With MS2, we obtain for LaPtSn (space group P-62m) a calculated band gap of 0.00 eV.
With DFT (PBEsol), we obtain for Ag$_{2}$PbSnO$_{4}$ (space group #164) (at 4 GPa) a calculated band gap of 0.00 eV.
With TPSS, we obtain for Li$_{3}$VO$_{4}$ (space group #31) a calculated band gap of 4.17 eV. Experiment gives Li3VO4 (Pmn21) an optical gap of 3.87 eV (single crystal, UV-visible transmission edge).
With r2SCAN meta-GGA, we obtain for LiBa$_{3}$N (space group #194) a calculated band gap of 0.00 eV.
With r2SCAN+rVV10, we obtain for FeNi$_{2}$O$_{3}$ (space group #164) (remark: not the ground state) a calculated band gap of 0.00 eV.
With DFT (PBEsol), we obtain for TiVGe$_{2}$Si$_{2}$ (space group #22) a calculated band gap of 0.00 eV.
Calculations on Ti$_{4}$GeSi$_{7}$ (space group #5) (+1.2% [001]/[010] shear strain) with DFT (PBE) yield a calculated band gap of 0.00 eV.
With DFT-LDA, we obtain for rhombohedral Sb (space group R-3m) (-2.25% biaxial strain in the (10-10) plane, other dimensions held) a calculated band gap of 0.00 eV. In experiments on unstrained Sb (amorphous), the band gap is 0.1 eV.
With HSE06@PBE, we obtain for CaAl$_{2}$ZrO$_{6}$ (space group #155) a calculated band gap of 5.69 eV.
Calculations on Ta$_{3}$Co$_{8}$Al (space group #12) (at 1.5 GPa) with DFT (PBE) yield a calculated band gap of 0.00 eV.
With DFT (PBE), we obtain for BaCa$_{3}$O$_{4}$ (space group #12) a calculated band gap of 2.95 eV.
Calculations on moissanite-6H (SiC) (ε$_{biax}$ = +0.8% in the (0001) plane) with PBE+D3(BJ) yield a calculated band gap of 2.02 eV. When unstrained SiC (6H, P63mc) is measured, the band gap is 3.03 eV (0 K, indirect).
With GW (G₀W₀@PBE), we obtain for Zn$_{2}$SnGeO$_{6}$ (space group #146) a calculated band gap of 3.12 eV.
With HSE06@PBE, we obtain for Zn2SSe (space group R3m) (+2.25% uniaxial strain along [1-100]) a calculated band gap of 2.26 eV.
With HSE06@PBE, we obtain for CaRh$_{2}$O$_{4}$ (space group #227) (ε = +4.5% along [111], all other strain components zero) a calculated band gap of 2.74 eV.
With DFT (PBE), we obtain for RuIrNiAl$_{3}$ (space group #99) a calculated band gap of 0.00 eV.